Formula & Symmetry & Case & measured & Theory & Remark & V0 (PBEsol) [Å^3/atom] & Formation energy calculated with the PBEsol functional [eV atom⁻¹] \\
\hline
LiTl2LuF6 & Fm-3m & compare: mixture & - & GGA-PBEsol & - & 15.04 & -2.863 \\
monoclinic tantalum dioxide (TaO2) & P2_1/c, #14 & compare: mixture & TaO2 (I41/a): volume = 11.31 Å³/atom (diffraction) & GGA-PBEsol & - & 11.51 & -2.676 \\
monoclinic Ba2NdBiO6 & P2_1/c, #14 & compare: mixture & - & GGA-PBEsol & 4f levels left out & 16.45 & -2.427 \\
tetragonal Na2ZnSnS4 & I-4, #82 & compare: mixture & - & GGA-PBEsol & - & 24.18 & -0.827 \\
orthorhombic KTO (KTaO3) & Ima2, #46 & compare: structure & KTaO3 (Pm-3m): volume = 12.69 Å³/atom (298 K, diffraction); KTaO3 (perovskite, Pm-3m): formation enthalpy = -1408 kJ/mol, or -2.919 eV/atom (powder, calorimetry) & GGA-PBEsol & - & 15.48 & -2.661 \\
trigonal Ca2SbF4 & P-3m1, #164 & compare: mixture & - & GGA-PBEsol & - & 16.40 & -3.340 \\
TaZn3 & Pm-3m & compare: unasked & - & GGA-PBEsol & - & 14.46 & -0.090 \\
hexagonal ScNi2Al3 & P6/mmm, #191 & compare: mixture & - & GGA-PBEsol & - & 14.66 & -0.628 \\
alpha-quartz germania & P3_121, #152 & compare: structure & volume = 13.54 Å³/atom (298 K, diffraction), formation enthalpy = -550 kJ/mol (298 K, thermochemical tables) & GGA-PBEsol & - & 13.64 & -1.659 \\
tetragonal Ca2Sn2Si3O12 & I4_1/acd, #142 & compare: mixture & - & GGA-PBEsol & - & 11.90 & -2.587 \\